{"compound": "emplectite (CuBiS₂)", "system": "-2.4% uniaxial strain along [001]", "method": "r2SCAN+D3(BJ)-ATM", "calculated E_gap [eV]": 0.62, "measured": "unstrained CuBiS2 (Pnma): band gap = 1.65 eV"}
{"compound": "W₂MoGeC₄", "space_group": "P3m1, no. 156", "system": "+0.5% biaxial strain in the (11-20) plane", "method": "mBEEF", "calculated E_gap [eV]": 0.00}
{"compound": "wurtzite ZnTe", "method": "GW (G0W0@r2SCAN)", "calculated E_gap [eV]": 2.68, "measured": "ZnTe (P63mc): band gap = 2.3 eV (nanostructure, micro-photoluminescence of single nanowires at room temperature)"}
{"compound": "ordered Cd₀.₂₅Hg₀.₇₅O", "space_group": "Pm, no. 6", "system": "-2% biaxial strain in the (010) plane", "method": "HSE06+D3(BJ)", "calculated E_gap [eV]": 1.62}
{"compound": "Ir2PdLi3", "space_group": "Cmmm", "system": "on the lattice of Ir2PdZn3", "method": "LDA", "calculated E_gap [eV]": 0.00}
{"compound": "B1 HfN", "system": "+1.8% shear strain between [110] and [001]", "method": "optB88-vdW", "calculated E_gap [eV]": 0.00, "measured": "unstrained HfN (Fm-3m): band gap = 0 eV (a metal, no gap)"}
{"compound": "Rh₂CuAl", "space_group": "Fm3̄m, no. 225", "method": "HSE06", "calculated E_gap [eV]": 0.00}
{"compound": "Ba2TlSbO6", "space_group": "I4/m", "method": "HSE06", "calculated E_gap [eV]": 1.61}
{"compound": "BaSrAu2Ga2Sn4", "space_group": "Amm2", "method": "HSE06", "calculated E_gap [eV]": 0.00}
{"compound": "ordered AuGa₀.₂₅Al₀.₇₅", "space_group": "P4/mmm, no. 123", "method": "HSE06", "calculated E_gap [eV]": 0.00}
{"compound": "CdP2", "space_group": "I4122", "method": "TASK", "calculated E_gap [eV]": 1.32, "measured": "CdP2 (phase not stated): band gap = 1.93 eV (approximate)"}
{"compound": "BaSrCaB₂O₆", "space_group": "Cm, no. 8", "method": "LDA", "calculated E_gap [eV]": 3.86}
{"compound": "K₂NaSb", "space_group": "F4̄3m, no. 216", "method": "HSEsol", "calculated E_gap [eV]": 1.21}
{"compound": "ordered Cd₀.₂₅Hg₀.₅Zn₀.₂₅Te", "space_group": "P3m1, no. 156", "method": "r2SCAN+SOC", "calculated E_gap [eV]": 0.00}
{"compound": "Sc4Ti2MgZnN2", "space_group": "I4/mmm", "method": "HSE06", "calculated E_gap [eV]": 0.00}
{"compound": "CdZn4S3Se2", "space_group": "R3m", "system": "on the lattice of MgZn4S3Se2", "method": "DSH", "calculated E_gap [eV]": 2.91}